DFT results

With PBE+D3(BJ), we obtain for the (112̄0) face of ordered GaP₀.₅As₀.₅ in P3m1, No. 156 (3.9 Å film) a computed smallest direct gap of 1.933 eV. Measurements on GaP0.5As0.5 (alloy, F-43m) find a smallest direct gap of 2.04 eV (polycrystal, 1e+17 carriers per cm³, 300 K, electroreflectance).
With RPBE, we obtain for hafnium pentatelluride in Cmcm, No. 63 a computed band gap of 0.00 eV. In experiments on it, the band gap is 0.01 eV (single crystal, 15 K, ARPES).